First-principles data

ilmenite-type NaNbO3 / HSE06@PBE / computed minimum direct band gap 6.049 eV; vs experimental value: NaNbO3 (Pbcm): smallest direct gap 4.45 eV (295 K, spectroscopic ellipsometry)
LaScTa2O8 in Cm, ε_[100] = +1%, uniaxial / DFT (PBEsol) / d_max from Ta to its first coordination shell 2.160 angstrom / mean transverse normal strain -0.157 %
TaSbI in P3m1 / PBE+D3(BJ) / atomic volume 25.7 Å^3/atom
MnCu2Al Heusler alloy in Fm-3m / DFT (PBEsol) / lowest zone-center optical phonon frequency (negative if imaginary) 157.6 cm⁻¹
NaZn2Al2 in I4/mmm / DFT (LDA) / formation energy per atom 0.08 eV/atom
MgSiO3 in Cm / DFT (PBE) / computed minimum direct band gap 1.252 eV; vs experimental value: MgSiO3 (enstatite, Pbca): band gap 8.8 eV (300 K, normal-incidence specular reflectance)
MoSe2, isolated sheet / HSE06@PBE / computed minimum direct band gap 2.091 eV
Ca3PbF8 in Cmmm / PET-MAD-S 1.6 (machine-learned potential) / formation energy per atom -3.83 eV/atom